As measured, unstrained TiO2 (anatase, I41/amd) has a smallest direct gap of 3.5 eV. anatase TiO2 [I41/amd] (+1.5% uniaxial strain along [110], other dimensions held) was studied in DFT (r2SCAN), where its calculated smallest direct gap equals 2.801 eV. Within SG4, LaLu3O6 [Pmn21] (under biaxial strain of +1% in the (100) plane) is found to have a calculated smallest direct gap of 2.406 eV. TaRhPb [F-43m] (with the lattice vectors of TaRhSn) was studied in hybrid DFT (HSE06), where its calculated smallest direct gap equals 2.160 eV. Within DFT-LDA, K3NaTe2 [P-4m2] is found to have a calculated smallest direct gap of 1.896 eV. When CdS0.8Te0.2 (alloy, wurtzite, P63mc) is measured, the optical gap is 2.0 eV (film, direct allowed transition, optical transmission). Cd5S4Te [I-4m2] was studied in HISS, where its calculated smallest direct gap equals 1.777 eV. LuTaO4 [P2/c] (+0.8% axial strain in the [010] direction) was studied in optB86b-vdW, where its calculated smallest direct gap equals 4.486 eV. Within hybrid DFT (HSE06), CdZn7O8 [P3m1] is found to have a calculated smallest direct gap of 1.692 eV. Within HISS, Lu2PbI2 [R-3m] is found to have a calculated smallest direct gap of 1.317 eV. Rb2SeCl6 [Fm-3m] was studied in DFT (PBEsol), where its calculated smallest direct gap equals 2.674 eV. Within evGW0@r2SCAN, Cd2HgZnS4 [R3m] (+3% [1-100] uniaxial strain, lateral dimensions fixed) is found to have a calculated smallest direct gap of 1.457 eV. In3AlN4 [P-43m] (+2% biaxial strain in the (001) plane, other dimensions held) was studied in PBE0, where its calculated smallest direct gap equals 1.964 eV. CsNaH2I4 [I422] was studied in SOGGA11-X, where its calculated smallest direct gap equals 5.438 eV. Cs2SnCl5I [I4mm] (with the lattice vectors of Cs2GeCl5I) was studied in DD-r2SCANH, where its calculated smallest direct gap equals 4.029 eV. Experimentally, YTaO4 (C2/c) at ambient pressure has a band gap of 5.0 eV (transmittance). M-YTaO4 [C2/c] (pressure: 3 GPa) was studied in DSH, where its calculated smallest direct gap equals 7.006 eV. Within vdW-DF2, Na2YBiO4 [P2/m] is found to have a calculated smallest direct gap of 2.412 eV. Ag2B2SeTe3 [C2] was studied in mBEEF, where its calculated smallest direct gap equals 1.468 eV. Within hybrid DFT (HSE06), ilmenite-type ZnSiO3 [R-3] (-2.25% axial strain in the [1-100] direction) is found to have a calculated smallest direct gap of 6.147 eV, an energy relative to the unstrained cell of 5.159 meV/atom and a uniaxial stress, positive in tension of -8.093 GPa. Ba4CaSe5 [R-3m] was studied in hybrid DFT (HSE06), where its calculated smallest direct gap equals 3.046 eV. Within DFT (r2SCAN), InAl2As3 [Imm2] is found to have a calculated smallest direct gap of 1.627 eV. Experiment gives CdZn3Se4 (alloy, F-43m) a band gap of 2.46 eV (film, 15 K, photoluminescence). Within DFT (PBEsol), CdZn3Se4 [Pmm2] is found to have a calculated smallest direct gap of 0.938 eV. Within DSH+SOC, BaCu2O2 [I41/amd] (+6.75% shear strain between [001] and [100]) is found to have a calculated smallest direct gap of 3.353 eV. AgHg2BSe2S2 [Pmn21] was studied in hybrid DFT (HSE06), where its calculated smallest direct gap equals 1.213 eV. SnSi7 [P-4m2] (under biaxial strain of +0.5% in the (001) plane) was studied in DFT (r2SCAN), where its calculated smallest direct gap equals 0.511 eV. Within HSE06+D3(BJ), Zr3SSe5 [P3m1] (pressure: 2 GPa) is found to have a calculated smallest direct gap of 1.334 eV. SrHgAsH [P3m1] was studied in GW (G₀W₀@HSE06), where its calculated smallest direct gap equals 1.012 eV. Hg2Zn3S2Te3 [Imm2] (-1% axial strain in the [100] direction) was studied in HSE12+SOC, where its calculated smallest direct gap equals 0.779 eV, its energy relative to the unstrained cell equals 0.537 meV/atom and its uniaxial stress, positive in tension equals -0.634 GPa. Within DFT (r2SCAN), ZnPb3S2Se2 [Pmm2] is found to have a calculated smallest direct gap of 0.480 eV. Within hybrid DFT (HSE06), HfRuIrAl [F-43m] is found to have a calculated smallest direct gap of 0.674 eV. In2GaAlSb3As [P1] (under biaxial strain of -1% in the (001) plane) was studied in PBEsol0, where its calculated smallest direct gap equals 1.619 eV, its energy relative to the unstrained cell equals 1.619 meV/atom and its mean in-plane stress, positive in tension equals -0.898 GPa. Within r2SCAN+D4+SOC, KAgZnS2 [P2/c] (with the lattice vectors of KAgCdS2) is found to have a calculated smallest direct gap of 2.865 eV. Experiment gives unstrained HgS (hexagonal, P3121) a band gap of 2.0 eV (300 K). cinnabar (HgS) [P3221] (+1.6% biaxial strain in the (11-20) plane, other dimensions held) was studied in SCAN0, where its calculated smallest direct gap equals 3.315 eV. Within DFT (PBEsol), AgC2N3 [Pnma] (-2% axial strain in the [001] direction) (remark: doubtful: the cell isn't fully relaxed) is found to have a calculated smallest direct gap of 3.548 eV.